First-principles data

compound; space group; system; method; theoretical energy band gap [eV]; observed
SrGaB2S2O4; P-1; -; HSE06; 0.00; -
KAsF6; R-3; -3% [0001] uniaxial strain; GLLB-SC; 9.47; -
In6AsSb5; Pmm2; fixed Ga6AsSb5 cell; HSE06; 1.09; -
Ti6C; P-31m; -; LDA; 0.00; -
ReSn4; I4/mmm; -; HSE06; 0.00; -
CdCu2Zn2Se5; R3m; -; HISS+SOC; 0.00; -
Y3As2Bi; P-3m1; -; LDA+U; 0.00; -
Sn2PbGeSe8; P2/m; -; HSEsol; 0.00; -
HfZrAg10; I4/mmm; -; HSE06; 0.00; -
TaNb3CN; Imm2; -; GGA-PBEsol; 0.00; -
Cs2ZrBrCl5; Cm; -; HSE06; 4.56; -
CaCdAsH; P63mc; +1% [11-20] uniaxial strain; HSE06; 1.81; -
Rb2In2PbSn; P4mm; shear strain of +5.4% between the [001] and [110] directions; HSE06; 0.00; -
hexagonal diamond Si; -; under biaxial strain of -1% in the (11-20) plane; HSE06; 0.71; unstrained Si (4H, P63/mmc): optical gap 1.2 eV (single crystal)
Ti6SnSb2; P-62m; -; HSE06; 0.00; -
WNi; Pmma; -; r²SCAN; 0.00; -
CaIn2O4; P21/m; -; DD-r2SCANH; 4.71; CaIn2O4 (Pnma): band gap 3.2 eV (powder, approximate, RuO2-loaded photocatalyst)
TaAlSeCl4; C2; fixed TaGaSeCl4 cell; r²SCAN; 0.80; -
NaAgN2O6; R-3; -; HSE06; 3.97; -
W3MoSe8; P-6m2; -; r²SCAN; 1.07; -
gray Se; -; ε_biax = -3% in the (10-10) plane, all other strains zero; EV93; 1.12; unstrained Se (hexagonal, P3121): band gap 1.74 eV (300 K)
V3S5Se; P3m1; -; HISS; 0.00; -
AgCd2AlTe4; I-42m; under 3 GPa pressure; HSE06; 1.99; -
alpha-CuInSe2; -; -; HLE17; 0.46; band gap 1.04 eV (298 K)
Cu3Au-type TiIr3; -; under 20 GPa pressure; HSE06; 0.00; -
α-CO; -; -; vdW-DF3-opt2; 5.76; -
MgZn2WP4; I-42m; -; r²SCAN; 0.00; -
Cd3ZnO4; Cmmm; -; HSE06; 0.89; Cd3ZnO4 (alloy, Fm-3m): optical gap 2.8 eV
CsNaIn2Si2; P4mm; -; r²SCAN; 0.00; -
CaZnAgSi2; I-4m2; -; HSE06; 0.00; -
Ga4Si3GeTe4; Cm; -; HSE06; 1.10; -
Cs2LiInCl6; P-3m1; +1.5% uniaxial strain along [1-100], other dimensions held; DD-r2SCANH+SOC; 7.19; -